Ta2C (R-3m) by PET-OMAD-S (machine-learned potential) → volume 13.8 Å³/atom [observed: Ta2C (P-3m1): volume = 13.77 Å³/atom (293 K, diffraction)]
tetragonal SbTaTi2 (P4/mmm, No. 123), same cell size and shape as Ti2TaBi by TPSS → density of states within about 0.2 eV of the Fermi level 0.760 states/eV per atom, mean Fermi velocity 3.232 10⁵ m/s